Calculated properties

We ran rev-vdW-DF2 on CdTiH3F3 (Pmmm) (+2.4% uniaxial strain along [010]) and found that its average DOS within approximately ±0.2 eV of the Fermi level is 0.140 states/eV per atom, its spin polarization near the Fermi level is 67.94 % and its maximum site-projected spin moment is 0.370 μB.

When PbSi4C3Ge2 (R3m) (under an applied pressure of 2 GPa) is calculated with DFT-LDA, the average DOS within approximately ±0.2 eV of the Fermi level is 0.161 states/eV per atom.

When VWO5 (Amm2) is calculated with DFT (PBEsol), the average DOS within approximately ±0.2 eV of the Fermi level is 0.373 states/eV per atom, the spin polarization near the Fermi level is 65.90 % and the maximum site-projected spin moment is 0.696 μB.

We ran DFT (PBEsol) on anti-CdI2-type Ti2O (biaxially strained by -4.5% in the (0001) plane, cell otherwise fixed) and found that its average DOS within approximately ±0.2 eV of the Fermi level is 0.347 states/eV per atom.

We ran DFT (PBE) on Hf3Nb4 (Fmm2) (-1.5% [010] uniaxial strain) and found that its average DOS within approximately ±0.2 eV of the Fermi level is 1.572 states/eV per atom, its E_strain is 1.925 meV atom⁻¹ and its σ_uniaxial (tensile > 0) is -1.500 GPa.

When Re2SSe3 (P3m1) (lattice fixed to that of W2SSe3) is calculated with r2SCAN meta-GGA, the average DOS within approximately ±0.2 eV of the Fermi level is 0.811 states/eV per atom.

When RuNi3N (C2/m) is calculated with DFT (PBE), the average DOS within approximately ±0.2 eV of the Fermi level is 0.794 states/eV per atom.

We ran WC on AuZn3 (Pm-3m) and found that its average DOS within approximately ±0.2 eV of the Fermi level is 0.247 states/eV per atom.

We ran DFT (PBE) on Ti2PtPdSi4 (Pm) (under an applied pressure of 10 GPa) and found that its average DOS within approximately ±0.2 eV of the Fermi level is 0.405 states/eV per atom.

We ran optB88-vdW on Ta2NbSi6 (C222) and found that its average DOS within approximately ±0.2 eV of the Fermi level is 0.343 states/eV per atom.

When NbCo2 (Fd-3m) is calculated with DFT (PBE), the average DOS within approximately ±0.2 eV of the Fermi level is 1.489 states/eV per atom.

We ran r2SCAN meta-GGA on L12 Fe3Ga (under biaxial strain of +1.5% in the (001) plane) and found that its average DOS within approximately ±0.2 eV of the Fermi level is 0.403 states/eV per atom, its mean carrier speed at the Fermi energy is 3.659 10⁵ m/s, its spin polarization near the Fermi level is -38.10 %, its maximum site-projected spin moment is 2.615 μB, its E_strain is 1.134 meV atom⁻¹ and its mean biaxial stress (tension positive) is 0.943 GPa. Experiment gives unstrained Fe3Ga (Fm-3m) an ordered moment of 1.7 μB (for Fe).